Simulation summary

We ran PBE+D3(BJ) on a neutral S vacancy (site 2 of 3) in Mo2S3Se (P3m1) (24-atom cell) and found that its calculated HOMO-LUMO energy gap ΔE$_{HL}$ is 0.117 eV.
When Al$_{P}^{0}$ in Al2 N1 P1 (Cm) (-2.25% biaxial epitaxial strain on (10$\bar{1}$0) (ordered-phase indexing), 32-atom simulation cell) is calculated with PBE, the calculated HOMO-LUMO energy gap ΔE$_{HL}$ is 0.000 eV and the calculated largest gap near E$_{F}$ is 0.382 eV.
We ran PBE on the (001) FeSi-type RhSi surface (7.1 Å slab) and found that its work function is 4.56 eV.
When I$_{Se}$ (2-fold site) in Sb2 Se3 (Pnma) (1 of 24 replaced) is calculated with r²SCAN+rVV10 (remark: doubtful: it includes the strain energy of another functional's geometry), the substitutional energy is 0.46 eV.
When the (11$\bar{2}$0) α-LiGaO$_{2}$ surface (R$\bar{3}$m) (5.8 Å slab) is calculated with HSE06@PBE, the ionization energy is 7.23 eV.
We ran PBE+D3(BJ) on Bi$_{Mo}$ in Mo1 S2 Se2 V1 (P3m1) (1 of 4 replaced) and found that its lattice constant a is 3.336 Å, its cell parameter along the c axis is 11.79 Å, its doped-site bond distance d$_{avg}$, averaged over the 6 nearest neighbours is 2.690 Å and its change in cell volume per atom is 4.612 %.
We ran r2SCAN on Ag4 K2 S3 (C2/m) and found that its mean K–neighbor distance (13 nearest neighbors) is 3.486 Å.
We ran SevenNet-l3i5 (machine-learned potential) on La1 O3 Sc1 (C2/m) and found that its mean atomic volume is 16.5 Å³ per atom. In the lab, La1 O3 Sc1 (Pnma) shows a volume of 13.31 Å³/atom (diffraction).
When BaTaSbO6 (P312) is calculated with PBEsol, the hole effective mass (harmonic mean over directions) is 1.965 m₀, the isotropic shear modulus μ (Hill approximation) is 38.52 GPa, the VRH-averaged elastic modulus E is 101.4 GPa, the elastic constant C$_{11}$ is 204.4 GPa and the elastic constant C$_{12}$ is 106.1 GPa.
We ran r2SCAN on HfTiW2O8 (P1) and found that its crystallographic density D$_{x}$ is 9.498 g/cc, its ⟨d$_{NN}$⟩ is 2.020 Å, its lattice constant a is 4.961 Å, its b is 4.982 Å, its cell parameter along the c axis is 5.225 Å and its mean Hf–neighbor distance (7 nearest neighbors) is 2.116 Å.
We ran PBEsol on the (010) surface of InAlGa2P4 (Cm) (5.9 Å film) and found that its ionization energy is 5.67 eV.
When a free-standing 2D crystal of Ge1 Te1 is calculated with PBE, the calculated largest gap near E$_{F}$ is 0.594 eV and the calculated HOMO-LUMO energy gap ΔE$_{HL}$ is 0.594 eV.